crystal & symmetry & system & measured & method & atomic volume [Å³/atom] \\
\hline
LiCo3Fe3Ge4 & R3m & +1% biaxial strain in the (11-20) plane & - & PBE & 12.8 \\
Sc5Ga2N7 & R-3m & +0.5% biaxial strain in the (0001) plane & - & PBE & 11.1 \\
Pt4GeSi3 & Pm & -0.8% uniaxial strain along [010] & - & PBE & 15.7 \\
Al2NP & R3m & - & - & r2SCAN & 15.0 \\
hexagonal BaVSe3 & P63/mmc & -3% biaxial strain in the (0001) plane & unstrained BaVSe3 (P63/mmc): volume = 24.87 Å³/atom (diffraction) & MACE-MPA-0 (machine-learned potential) & 23.9 \\
CuAu-ordered Al$_{0.5}$Ga$_{0.5}$As & P$\bar{4}$m2 & - & - & GFN1-xTB (tight binding) & 22.8 \\
BeZnO2 & P3m1 & - & - & PBE+D3(BJ) & 9.4 \\
YNbSe$_{4}$ & P$\bar{6}$m2 & - & - & LDA & 23.5 \\
KLiTa$_{2}$O$_{6}$ & R3 & - & - & SevenNet-l3i5 (machine-learned potential) & 12.9 \\
SnSi$_{5}$Ge$_{6}$ & C2 & - & - & PBEsol & 22.3 \\
HfNb$_{2}$TiO$_{8}$ & Pm & [100] axis strained uniaxially by -1.2% & - & SevenNet-0 (machine-learned potential) & 12.0 \\
Ru4Ge3Si & R3 & - & - & PBEsol & 13.8 \\
Zn8S3Se5 & R3m & - & - & PBEsol & 21.2 \\
Ba$_{2}$Mn$_{3}$As$_{2}$O$_{2}$ & I$\bar{4}$m2 & [110] axis strained uniaxially by -1% & - & MACE-MPA-0 (machine-learned potential) & 20.9 \\
V$_{2}$O$_{5}$ & I4/mmm & - & V2O5 (Pmmn): volume = 12.65 Å³/atom (diffraction) & PBE & 15.6 \\
Zr$_{3}$GeO$_{8}$ & P4/mmm & - & Zr3GeO8 (I-42m): volume = 10.91 Å³/atom (diffraction) & LDA & 10.2 \\